HSE06 predicts that Cs2SeCl2Br4 (space group I4/mmm, tetragonal) has a cell length a of 7.645 angstrom, a lattice parameter c of 11.01 angstrom, a ρ_calc of 3.796 g cm⁻³ and a nearest-neighbor distance averaged over all atoms of 2.796 angstrom.
SevenNet-0 (machine-learned potential) predicts that Sn4C3O (space group Cmmm, orthorhombic) (remark: doubtful: it relaxed to a cell whose proportions differ from the given one's by over 8%; without LO-TO splitting) has a top zone-centre optical mode of 486 cm^-1.
PET-OMat-S (machine-learned potential) gives LiAlSiGeO6 (space group P2, monoclinic) (+0.5% biaxial strain in the (010) plane) a volume of 14 Å^3/atom.
PBEsol gives Y5P4S (space group Immm, orthorhombic) a volume of 22 Å^3/atom.
r2SCAN predicts that LaNiRuSn2 (space group P4/nmm) has a volume of 21 Å^3/atom.
PET-OMat-S (machine-learned potential) gives CrAu3 (space group Pm-3m, cubic) a longitudinal acoustic velocity (polycrystalline average) of 3.099 km s⁻¹, a transverse sound velocity vt of the polycrystalline aggregate of 1.204 km s⁻¹ and a Debye characteristic temperature from elastic data of 156.9 K.
vdW-DF3-opt1 predicts that Sc5Ag4In (space group P4/mmm) (+0.75% biaxial strain in the (001) plane) has an electronic density of states near the Fermi level (within about 0.2 eV) of 0.847 states/eV per atom, a strain-induced change in total energy of 0.619 meV per atom and a half-trace of the in-plane stress tensor (compression negative) of 0.750 GPa.
MACE-MPA-0+D3(BJ) (machine-learned potential) predicts that InF3 (indium fluoride) (space group R-3c, rhombohedral) (-2% biaxial strain in the (0001) plane) has a volume of 15 Å^3/atom. As measured, unstrained InF3 (R-3c) has a volume of 15.19 Å³/atom (diffraction).
HSE06 gives Y3Ru2Al (space group P4/mmm, tetragonal) (on the lattice of Y3Ru2In) a computed bandgap energy of 0.0 eV.
r2SCAN+rVV10 gives TiV2Co (space group Immm, orthorhombic) an electronic density of states near the Fermi level (within about 0.2 eV) of 0.806 states/eV per atom and a mean magnitude of the group velocity on the Fermi surface of 3.025 10⁵ m/s.
SevenNet-l3i5 (machine-learned potential) gives Cs2YScSe4 (space group P-3m1, trigonal) an arithmetic mean of the Voigt and Reuss shear moduli of 17.61 GPa, an E_VRH of 45.00 GPa, a c11 of 57.52 GPa, a c12 of 22.11 GPa, a c13 of 20.51 GPa and a c33 of 62.12 GPa.
r2SCAN gives V3Ge (space group Cmcm, orthorhombic) a volume of 13 Å^3/atom. As measured, V3Ge (Pm-3n) has a volume of 13.48 Å³/atom (diffraction).
PBEsol gives PbSn2CdTe4 (space group Pmm2, orthorhombic) a volume of 31 Å^3/atom.
HSE06 predicts that Ag13In3 (space group Amm2) (-1% uniaxial strain along [100]) has an electronic density of states near the Fermi level (within about 0.4 eV) of 0.263 states/eV per atom, a strain-induced change in total energy of 0.212 meV per atom and a uniaxial stress (+ tensile, − compressive) of -0.405 GPa.
r2SCAN predicts that Sr2NiO3F (space group P4/nmm, tetragonal) has a formation energy of -2.6 eV atom⁻¹.
HSEsol predicts that V2NbIr3 (space group P4/mmm, tetragonal) has an electronic density of states near the Fermi level (within about 0.2 eV) of 0.793 states/eV per atom, an arithmetic mean of the Voigt and Reuss shear moduli of 132.7 GPa, an E_VRH of 349.4 GPa, a c11 of 510.2 GPa, a c12 of 189.8 GPa and a c13 of 239.6 GPa.
evGW@r2SCAN predicts that Rb2TeO2F4 (space group I4/m) (-2.25% uniaxial strain along [100], other dimensions held) has a computed direct gap Eg,dir of 8.522 eV and a median energy of optical transitions of 18.86 eV.
LAK gives Mg2Hg2BeZn3S8 (space group Pm, monoclinic) a computed direct gap Eg,dir of 1.783 eV.
HSE06 predicts that Mg2Hf4CN (space group P-3m1, trigonal) has a computed bandgap energy of 0.0 eV.
PET-OMat-S (machine-learned potential) predicts that Sc2In2Al3Sb7 (space group Cm) (remark: doubtful: it relaxed to a cell whose proportions differ from the given one's by over 8%) has a volume of 27 Å^3/atom.
PBEsol gives β-CrPO4 (space group Cmcm) (spins alternating (110) planes) a ρ_calc of 3.975 g cm⁻³ and a nearest-neighbor distance averaged over all atoms of 1.607 angstrom.
PET-OMat-S+D3(BJ) (machine-learned potential) gives InGaTe3 (space group Cmc2_1, orthorhombic) a volume of 32 Å^3/atom.
HSE06 predicts that FeCo (space group Pnma, orthorhombic) has a net magnetic moment μ of 2.5 μB/atom. In the lab, FeCo (Pm-3m) shows a saturation moment per atom of 2.5 μB (0 K).
PBEsol+DMFT predicts that Ti2Co6B (space group Fm-3m, cubic) has a long-time d-shell moment in the paramagnet (maximum over sites) of 0.237 Bohr magnetons, a largest instantaneous d-shell moment m_inst of 1.601 Bohr magnetons and a mass enhancement factor of 1.547.